r²SCAN run on Mn3Ni6InGa2 (space group P-3m1) finished: mean atomic volume = 12.6 Å3/atom
PBE run on gamma-Co2SiO4, spins alternating (001) planes finished: mass per unit volume = 5.109 g/cm³, avg. NN distance rNN = 1.786 Å; vs lab value: Co2SiO4 (spinel, Fd-3m): density = 5.174 g/cm³ (from X-ray cell)
PBEsol run on Co2GeS2Se (space group P2_1) finished: formation energy from the elements = -0.49 eV per atom
GW (G0W0 from PBE) run on anatase TiO2 (space group I41/amd), at 6 GPa finished: calculated direct band gap = 3.999 eV; vs lab value: TiO2 (anatase, I41/amd) at ambient pressure: smallest direct gap = 3.98 eV (experiment quoted from earlier work)
PBEsol run on CuCo2Ni (space group Pmm2), +2.25% shear strain between [100] and [001] finished: electronic density of states near the Fermi level (within about 0.2 eV) = 1.095 states/eV per atom, ⟨vF⟩ = 2.525 10⁵ m/s, spin polarisation near the Fermi level = -70.96 %, maximum local spin moment = 1.675 μB
PBE0@PBE run on NaGe (space group I4_1/acd) finished: calculated direct band gap = 1.778 eV
SevenNet-l3i5 (machine-learned potential) run on NiAuSn8 (space group C222), -2.4% biaxial strain in the (100) plane finished: mean atomic volume = 24.4 Å3/atom
r2SCAN+rVV10 run on ordered InTe0.25Se0.375S0.375 (space group P3m1) finished: direction-averaged hole mass mh (harmonic mean) = 0.278 m0
LAK run on ordered InGa0.5Al0.5Se3 (space group P-6m2) (remark: doubtful: it includes the strain energy of another functional's geometry) finished: formation energy from the elements = -0.58 eV per atom
LDA run on ZrTaC2 (space group R-3m), +3% shear strain between [1-100] and [0001] finished: electronic density of states near the Fermi level (within about 0.2 eV) = 0.283 states/eV per atom, ⟨vF⟩ = 7.135 10⁵ m/s, strain energy = 8.241 meV per atom, shearing stress = 7.486 GPa
r²SCAN run on MoCoSi (space group P-62m), +1.5% uniaxial strain along [11-20] finished: electronic density of states near the Fermi level (within about 0.2 eV) = 0.934 states/eV per atom
GLLB-SC run on ordered Hf0.5Ti0.5GeO4 (space group C2/m), -1% biaxial strain in the (010) plane finished: direction-averaged hole mass mh (harmonic mean) = 1.898 m0